Simulation summary

B$_3$NPAs in #156 by r2SCAN → atomic volume 10.4 Å³ per atom
MgSnGe2O4 in I4mm, at 0.5 GPa by rev-vdW-DF2 → atomic volume 15.3 Å³ per atom
Sr$_3$Hf$_2$NbO$_9$ in #164 by SevenNet-0 (machine-learned potential) → atomic volume 14.0 Å³ per atom
2H-CuAlO$_2$ in #194, under an applied pressure of 8 GPa by PBEsol → atomic volume 9.5 Å³ per atom; vs lab value: CuAlO2 (P63/mmc) at ambient pressure: volume = 9.99 Å³/atom (diffraction)
SnGeSe2 in Pmn21, +2.4% biaxial strain in the (010) plane by LDA → atomic volume 24.5 Å³ per atom
Ti3TaSi4 in Pmmm by PBE → atomic volume 15.1 Å³ per atom
Mg$_2$Cd$_2$CaZnSe$_6$ in #8 by r2SCAN+D3(BJ)-ATM → atomic volume 27.5 Å³ per atom
awaruite (FeNi$_3$) by r2SCAN+rVV10 → atomic volume 10.8 Å³ per atom; vs lab value: volume = 11.14 Å³/atom (diffraction)
HfFePdSi$_2$ in #119 by PET-OMat-S (machine-learned potential) → atomic volume 14.6 Å³ per atom
MgPtAs$_2$ in #160 by PBE → atomic volume 24.6 Å³ per atom
AsBaCeNaO₆ in F4̄3m by PBEsol → atomic volume 13.4 Å³ per atom
Ba$_2$TiSnO$_6$ in #123, biaxial ε$_∥$ = -1.5%, (001) plane by MACE-MPA-0+D3(BJ) (machine-learned potential) → atomic volume 13.3 Å³ per atom
WMoO$_6$ in #99, biaxial ε$_∥$ = +1%, (001) plane by MACE-MPA-0 (machine-learned potential) → atomic volume 14.7 Å³ per atom
AgCuSn in #107, under an applied pressure of 16 GPa by r2SCAN → atomic volume 15.6 Å³ per atom
FePdNi in #44, -1% uniaxial strain parallel to [010] by MACE-MPA-0 (machine-learned potential) → atomic volume 13.0 Å³ per atom
TaNbMo$_3$ in #160, +2.4% uniaxial strain parallel to [1$\bar{1}$00] by PET-OMat-S (machine-learned potential) → atomic volume 16.8 Å³ per atom